compound; space group; case; functional; average volume per atom [Å³/atom]; expt.
NiO3Sc; P4mm; -; DFT (PBEsol); 10.4; -
TaNb4VN6; P4/mmm; at 2.5 GPa; MACE-MPA-0 (machine-learned potential); 10.7; -
CNRuW; Pmm2; -; MACE-MPA-0 (machine-learned potential); 9.8; -
In4AsN3; P-43m; +1.5% uniaxial strain along [001]; GFN1-xTB (tight binding); 19.5; -
C3Si2; I-4m2; ε_[001] = -1.2%, uniaxial; LAK; 9.4; -
CoFe; Cm; ε_[100] = +0.8%, uniaxial; MEAM (force field); 11.5; unstrained CoFe (Pm-3m): volume = 11.66 Å³/atom (diffraction)
Ba2O6SnTi; P4/mmm; under biaxial strain of +1% in the (100) plane; PET-OMat-S+D3(BJ) (machine-learned potential); 13.8; -
CoCu; Cmmm; -; PET-OMat-S (machine-learned potential); 11.4; -
AlO3Sc; R3c; -; DFT (PBEsol); 9.8; AlO3Sc (Pnma): volume = 9.30 Å³/atom (diffraction)
ordered InP0.5Sb0.5; P-4m2; under 3 GPa pressure; rSCAN; 28.8; -
LaNaO6TiZr; P2/m; -; DFT (PBE); 12.9; -
ordered Mg0.2Zn0.8S0.8Se0.2; R3m; under biaxial strain of +1.5% in the (10-10) plane; PBEsol+D3; 20.7; -
CFKO3Sr; P-6m2; -; SevenNet-0+D3(BJ) (machine-learned potential); 16.2; volume = 16.07 Å³/atom (293 K, diffraction)
rutile NbO2; P42/mnm; at 6 GPa; DFT (r2SCAN); 11.5; NbO2 (I41/a) at ambient pressure: volume = 11.59 Å³/atom (diffraction)
ordered NiGe0.125Si0.875; Cm; -; PET-OMAD-S (machine-learned potential); 12.0; -
ordered MgGe0.5Si0.5O3; R3; -; DFT (PBE); 9.5; -